DFT results

FeAu9Zn2 (space group P4/mmm) | PET-OMat-S (machine-learned potential) | elastic tensor component C44: 23.63 GPa | Poisson's ratio (Hill): 0.438 | longitudinal sound velocity vl (polycrystalline): 3.051 km s⁻¹ | shear sound speed (polycrystalline): 1.016 km s⁻¹ | ΘD (elastic): 133.6 K
NaCaLaBr6 (space group P3) | hybrid DFT (HSE06) | formation energy: -2.1 eV per atom
RaMnTeO6 (space group P312), P = 2 GPa | hybrid DFT (HSE06) | maximum spin magnetic moment on a single atom: 2.924 Bohr magnetons
Cu4Cd2Ge2SeSTe6 (space group Cm), +1.5% (001) biaxial strain | PET-MAD-S 1.6+D3(BJ) (machine-learned potential) | E(ε) − E(0): 3.431 meV per atom | mean in-plane stress (negative in compression): 1.367 GPa
Nd2FeCoO6 (space group P4/mmm), P = 10 GPa | PET-OMat-S (machine-learned potential) | mean atomic volume: 11 A^3/atom
ordered Sr0.25Ca0.75Cu (space group P3m1) | BLYP | calculated VBM–CBM gap: 0.0 eV
CoAg3C6N6 (space group P-31m) | RS-DDH | calculated minimum direct energy gap: 5.920 eV
TaW6Cu (space group P4/mmm) | HSE12s | electronic density of states near the Fermi level (within about 0.2 eV): 0.356 states/eV per atom
wurtzite CdS (space group P63mc) | DFT (PBEsol) | formation energy: -0.6 eV per atom; vs experiment: formation enthalpy -161.92 kJ/mol (298 K)
Sc6Zn5Si (space group Cmmm) | DFT (r2SCAN) | formation energy: -0.5 eV per atom
FeRh2Ag (space group P4/mmm) | DFT (PBEsol) (remark: not the ground state; without LO-TO splitting) | highest optical phonon frequency at Γ: 278 cm⁻¹
UMn2Ge2 (space group I4/mmm), +3.6% (001) biaxial strain | hybrid DFT (HSE06) | calculated VBM–CBM gap: 0.0 eV; vs experiment: unstrained UMn2Ge2 (I4/mmm): band gap 0 eV (a metal, no gap)
C13H6Cl2N3O2 (space group P21/c), -1.5% (001) biaxial strain | rVV10 | mean atomic volume: 12 A^3/atom; vs experiment: unstrained C13H6Cl2N3O2 (P21/c): volume 12.42 Å³/atom (293 K, diffraction)
Sn3Sc6Te11Se (space group Cm) | rev-vdW-DF2 | mean atomic volume: 30 A^3/atom
CrSCl (space group Pmmn), +1% (001) biaxial strain | hybrid DFT (HSE06) | net spin moment: 1.0 μ_B/atom
LiAgScAlSe4 (space group Aem2) | DFT (PBEsol) | calculated VBM–CBM gap: 0.7 eV